formula, space group, case, theory, result, experiment
(11-20) rhombohedral In4NP2As surface, "R3m, no. 160", 6.1 Å film, LDA, electron affinity 4.56 eV, -
lautite (CuAsS), "Pnma, no. 62", -, PBEsol, energy of formation -0.19 eV/atom, "formation enthalpy -64.3 kJ/mol (at 298 K, by electromotive force measurements)"